Computed values

V₄Ni₄B₂Si₅ [I4/mmm] by PBE -> volume 11.5 Å³/atom
ZrCl₄ (zirconium tetrachloride) [P2/c], under uniaxial strain of -4.5% in the [010] direction, other dimensions fixed by PBE+D3(BJ) -> energy relative to the unstrained cell 4.716 meV/atom, uniaxial stress, positive in tension -1.154 GPa
rock-salt cadmium sulfide by PBEsol -> density 6.117 g/cm³, mean distance to the nearest neighbour 2.697 Å, lattice constant a 5.393 Å, mean distance from the S site to its 6 nearest neighbours 2.697 Å [observed: a = 5.464 Å (powder); CdS (phase not stated): density = 4.82 g/cm³ (single crystal, hexagonal, class 6mm)]
InI [Pm-3m] by HSE06@PBE -> calculated band gap 1.42 eV
baddeleyite titanium dioxide by SCAN -> calculated smallest direct gap 2.697 eV [observed: TiO2 (anatase, I41/amd): smallest direct gap = 3.5 eV]
Cu2CdSnO4 [P-3m1], +1.2% shear strain between [1-100] and [11-20] by MACE-MPA-0 (machine-learned potential) -> energy relative to the unstrained cell 0.241 meV/atom, shear stress 0.428 GPa
WO₂ (tungsten dioxide), nanosheet by r2SCAN -> mean in-plane Young's modulus of the sheet 251.3 N/m
WSSe [P6̄m2], +1% equibiaxial strain in (0001) by GFN1-xTB (tight binding) -> volume 18.2 Å³/atom